DFT results

[rigid-ion Morse (force field)] β-quartz GeO2 (P6222): volume = 17.1 Å³ per atom [measured: GeO2 (P42/mnm): volume = 9.26 Å³/atom (diffraction)]
[PET-OMat-S (machine-learned potential)] cubic cadmium fluoride: volume = 13.8 Å³ per atom [measured: volume = 13.03 Å³/atom (diffraction)]
[MACE-MPA-0 (machine-learned potential)] MgCoO2 (P4/mmm): volume = 10.6 Å³ per atom
[PET-OMat-S (machine-learned potential)] ZnCd4Se5 (I-4m2, #119): volume = 28.6 Å³ per atom
[PET-OMat-S (machine-learned potential)] AgBSe2 (Cm, #8), under 5 GPa pressure: volume = 19.1 Å³ per atom
[PBEsol] Hg2Cd2O3Se (P4/mmm): volume = 16.4 Å³ per atom
[LDA] GeZnS2 (P4mm), at 6 GPa: volume = 16.9 Å³ per atom
[LDA] AlGa2ScN4 (P-42m, #111): volume = 11.7 Å³ per atom